According to r2SCAN, FeRhIr4 in P4/mmm has a formation energy of 0.0 eV per atom.

At the r2SCAN level, tetragonal CsSn2I4Cl in I4/mcm, no. 140 shows a hole mass in the heaviest direction of 5.72 mₑ, a density-of-states mass of the holes of 7.53 mₑ, a holes' distance to the next band at their edge of 0.31 eV, a holes' least distance to the next band, among the states near their edge of 0.00 eV, a ratio of the heavier carrier's mean mass to the lighter one's of 2.63 and a mean mass of the heavier carrier of 1.95 mₑ.

At the HSE06 level, trigonal ThZnSbP in P3m1, no. 156 shows a volume of 28 Å³ per atom.

According to G0W0@r2SCAN (with r2SCAN's spin-orbit coupling added), tetragonal BeAl2Te4 in I-4, no. 82 has a computed least direct gap by G0W0 with spin-orbit coupling of 2.73 eV and a computed excess of the least direct gap over the band gap by G0W0 with spin-orbit coupling of 0.00 eV.

According to r2SCAN, cubic LiMg2Pt in Fm-3m, no. 225 has a volume of 16 Å³ per atom.

At the r2SCAN level, tetragonal HfVSb in I4/mmm, no. 139 (wavelength: 480, thickness: 10) shows a least plasma energy over polarisations of 2.43 eV, a reflectance at 480 nm of 48 %, a plasmonic quality −ε1/ε2 at 480 nm of 0.00, a lightness L* of 75, a redness a* of -2 and a yellowness b* of 6.

At the r2SCAN level, hexagonal Pd2SbPo in P-6m2, no. 187 shows a share of sunlight that a flat surface absorbs of 27 %, a plasmonic quality −ε1/ε2 at 633 nm of 0.95, a reflectance at 633 nm of 72 % and a transmittance of daylight through a film 10 nm thick of 29 %.

In experiments on WP2 (C2/m), the volume is 14.60 Å³/atom (diffraction). According to r2SCAN, alpha-WP2 has a volume of 15 Å³ per atom.

When AgOCN (P21/m) is measured, the formation enthalpy is -88.3 kJ/mol (298.15 K). According to r2SCAN+rVV10, monoclinic AgOCN in P21/m, no. 11 has a formation energy of -0.3 eV per atom.

According to r2SCAN with spin-orbit coupling, rhombohedral Bi2Te3 has a band gap by r2SCAN with spin-orbit coupling of 0.07 eV and a topological band gap by r2SCAN of 0.07 eV.

At the r2SCAN, averaged at 300 K level, tetragonal BaCdGeS4 in I-4, no. 82 shows a mean hole mass of 1.05 mₑ.

According to Boltzmann equation in PET-MAD, on a structure that the potential relaxed and DFT didn't, RbKO2 in C2221 (temperature: 300) has a share of the lattice thermal conductivity that is tunnelling between modes at 300 K by the Boltzmann equation in a learned potential of 15 %, a share of the heat-carrying phonons' scattering that is by four-phonon collisions at 300 K by the Boltzmann equation in a learned potential of 15 % and a free path beyond which half of the heat is carried at 300 K by the Boltzmann equation in a learned potential of 13.3 nm.

According to r2SCAN+rVV10, tetragonal Si(CN2)2 in P-4, no. 81 has a magnetic moment of 0.0 μB per atom.

According to r2SCAN+rVV10, rhombohedral Ac2H in R3m, no. 160 has a density of 7.63 g/cm³, an energy above competing phases of 65 meV/atom, a cohesive energy of 3.62 eV/atom and a states at Fermi level of 0.65 per eV per atom.

According to r2SCAN+rVV10, AuAlS2 in R-3m has a density of 6.25 g/cm³, an energy above competing phases of -40 meV/atom and a cohesive energy of 4.28 eV/atom.

According to r2SCAN, Fr2PoO3 in P-1 has a volume of 26 Å³ per atom.